DFT results

When LiVRuGe (F-43m) is calculated with DFT-r2SCAN, the compression modulus is 178 GPa.
When Heusler Ru2TiSn (#225) is calculated with DFT-r2SCAN, the compression modulus is 225 GPa.
We ran r2SCAN+U on triclinic Fe5O6 (#2) and found that its compression modulus is 135 GPa.
We ran DFT-r2SCAN on Be2NiSiSe4 (I-4) and found that its compression modulus is 79 GPa.
We ran r2SCAN+U on monoclinic CrTaO4 (#10) and found that its compression modulus is 168 GPa. In the lab, CrTaO4 (alloy, P42/mnm) shows a bulk modulus of 181 GPa.
When hexagonal ErWB4 (#191) is calculated with DFT-r2SCAN, the compression modulus is 251 GPa.
When L12 TiZn3 (#221) is calculated with DFT-r2SCAN, the compression modulus is 112 GPa.
When orthorhombic CsAsOF2 (#19) is calculated with DFT-r2SCAN, the compression modulus is 21 GPa.
We ran DFT-r2SCAN on BaHgBi (P3m1) and found that its compression modulus is 32 GPa.
We ran DFT-r2SCAN on monoclinic Hf9Ti2Sn5O32 (#3) and found that its compression modulus is 195 GPa.
We ran r2SCAN+rVV10 on stannite Cu2CdSiTe4 (I-42m) and found that its compression modulus is 57 GPa.
When monoclinic Ga2GeO5 (#12) is calculated with DFT-r2SCAN, the compression modulus is 137 GPa.
We ran DFT-r2SCAN on tetragonal Sc2In8O11 (#87) and found that its compression modulus is 96 GPa.
We ran DFT-r2SCAN on rhombohedral Rb4RuF6 (#167) and found that its compression modulus is 33 GPa.
We ran r2SCAN+U on triclinic BiCu4Ti2TaO12 (#1) and found that its compression modulus is 176 GPa.
We ran r2SCAN+U on Cu2Ta4O11 (C2/c) and found that its compression modulus is 205 GPa.